{"compound": "Bi3Te2S", "space_group": "P-3m1", "system": "Br substituting for Te (6-fold site), 1 in 12", "method": "rVV10", "calculated gap between filled and empty levels [eV]": 0.000}
{"compound": "Y2OS2", "space_group": "P21/c", "method": "DFT-r2SCAN", "lattice constant a [Å]": 8.281, "lattice constant b [Å]": 6.891, "lattice constant c [Å]": 6.865, "experiment": "a = 8.255, b = 6.885, c = 6.853 Å (293 K, X-ray diffraction, on the paper's own axes)"}
{"compound": "Ti3Nb3Pt2", "space_group": "R32", "method": "vdW-DF-C09", "remark": "doubtful: it includes the strain energy of another functional's geometry", "energy of formation [eV per atom]": -0.59}
{"compound": "CaPb2Te3", "space_group": "Immm", "system": "(010) surface, 16.0 Å film", "method": "DFT (LDA)", "calculated band gap [eV]": 1.01}